Computed values

compound & symmetry & system & functional & mean atomic volume [A^3/atom] & measured \\
\hline
chalcopyrite CdP$_{2}$Si & - & uniaxial strain ε = +0.5% along [100] & HSE06 hybrid DFT & 21.3 & - \\
RbCO3 & R-3c & -2.4% biaxial strain in the (11-20) plane & PET-OMat-S (machine-learned potential) & 20.8 & unstrained RbCO3 (P21/c): volume = 15.37 Å³/atom (diffraction) \\